Calculated properties

| crystal | space group | system | method | remark | result | lab value |
|---|---|---|---|---|---|---|
| AlV2O4 | Fd-3m | species: O2 | r2SCAN | - | negative of the reaction energy for O2 uptake 6.91 eV per molecule; O2 uptake by weight in the first reaction step 4.1 % | - |
| Cu2Mg10Zn13Te24 | Pm | - | r2SCAN | - | clamped-ion permittivity ε∞ computed with the r2SCAN functional 6.81 | - |
| Mn2FeIr5 | Amm2 | - | r2SCAN | - | magnetization M 0.0 μ_B/atom | - |
| anti-Ruddlesden–Popper Ca4As2O | - | - | HSE06 | - | calculated minimum direct band gap 2.20 eV; calculated SOC-corrected band gap 1.84 eV | - |
| Nd2Si2O7 | P41212 | - | r2SCAN | - | shear elastic modulus 50 GPa; Young's modulus (Y) 133 GPa | Nd2Si2O7 (type A, P41): Young's modulus 153 GPa (ceramic, 300 K, nanoindentation) |
| Hf2Fe3Si | P63/mmc | - | r2SCAN | - | magnetization M 0.7 μ_B/atom | - |
| Ti2AuGa5 | P4/mmm | (112) surface | r2SCAN | - | Ead (intact H2, r2SCAN) -0.43 eV | - |
| MgZnTe2 | I-42d | (102) facet | r2SCAN | - | specific surface energy 0.3 J/m² | - |
| CaLaBiO2F4 | I4mm | - | PBE0 | - | V/N 15 Å3/atom | - |
| BN | P63/mmc | C_N | r2SCAN+rVV10, against HSE06's band edges | - | depth of the deepest C level 2.38 eV; acceptor transition level relative to the valence band maximum 2.38 eV | - |
| HfTiSiN4 | P4122 | - | r2SCAN | - | magnetization M 0.0 μ_B/atom | - |
| BiW2S4Cl2F | P1 | (1-10) facet | r2SCAN | perhaps lowered by a distortion | specific surface energy 1.0 J/m² | - |
| Zn2SnS4 | I-4 | - | r2SCAN | - | bulk modulus B 44 GPa | - |
| Ge(SO3)(SeO3) | P213 | - | r2SCAN+rVV10 | - | formation energy per atom -1.3 eV atom⁻¹ | - |
| SrMnO3 | Pm-3m | - | r2SCAN+U | - | V/N 11 Å3/atom | SrMnO3 (P63/mmc): volume 11.64 Å³/atom (diffraction) |
| FeCo3Ga4 | Im-3m | (111) facet | r2SCAN | - | specific surface energy 1.9 J/m² | - |
| Hg3ZnS4 | I-42m | (102) facet | r2SCAN | - | specific surface energy 0.3 J/m² | - |
| Mo3ReSi8 | Pmn21 | H_i | r2SCAN | - | H–host binding energy for a single guest atom -1.38 eV; relaxation volume of one H interstitial 3.4 Å³; ΔM_tot of the cell on adding one H atom 0.00 Bohr magnetons | - |
| CaMgSnTe3 | P3m1 | - | r2SCAN+rVV10 | - | shear elastic modulus 26 GPa; Young's modulus (Y) 66 GPa | - |
| SrY2Ga2O7 | I4/mmm | (103) facet | r2SCAN+rVV10 | - | VBM depth below vacuum 5.0 eV | - |
| HfS2 | Fd-3m | - | evGW0 | - | calculated electronic band gap 1.9 eV | HfS2 (P-3m1): band gap 1.9 eV |
| Ag14RhI3F12 | C2/m | - | r2SCANh | - | calculated electronic band gap 0.5 eV | - |
| cubic perovskite KPaO3 | - | - | r2SCAN | - | formation energy per atom -3.4 eV atom⁻¹ | - |
| CaAs2O6 | P-31m | - | HSE06 | - | calculated minimum direct band gap 6.16 eV; calculated SOC-corrected band gap 5.85 eV; calculated density 4.60 g cm⁻³; energy relative to competing phases -69 meV atom⁻¹ | - |
| 2H-CuCoO2 | - | (10-12) facet, treated as non-magnetic | r2SCAN+U | - | specific surface energy 2.2 J/m² | - |
| Ni27Au14Ge10 | P-3 | - | r2SCAN | - | formation energy per atom -0.1 eV atom⁻¹ | - |
| NaSc6OsBr12 | R-3 | (11-20) facet | r2SCAN | - | CO adsorption energy E_ads from the exchange-correlation functional used in this trial -0.51 eV; adsorbate bond length d(CO) 1.123 Å | - |
| wülfingite (Zn(OH)2) | - | - | r2SCAN | - | calculated electronic band gap 3.5 eV | - |
| NaGeSi2As3 | Pnma | (101) facet | r2SCAN+rVV10 | - | specific surface energy 0.2 J/m² | - |
| alpha′-Ga2S3 | Cc | - | r2SCAN | - | bulk modulus B 39 GPa | bulk modulus 47 GPa (powder, high-pressure X-ray diffraction) |
| GeSiS4 | I-4 | interstitial H | the study of a defect in DD-RSH-CAM (with r2SCAN's lattice and size correction) | - | donor level below the CBM (DD-RSH-CAM) 1.64 eV; defect acceptor level above the VBM (DD-RSH-CAM) 2.93 eV; DD-RSH-CAM energy separation between the deepest defect level and the nearer of the VBM and CBM 1.64 eV; DD-RSH-CAM defect formation energy of the +1 hydrogen interstitial at the valence band edge (relative to gaseous H2) -0.97 eV | - |
| Lu2UO6 | P42/mnm | - | HSE06 | - | calculated electronic band gap 3.9 eV | - |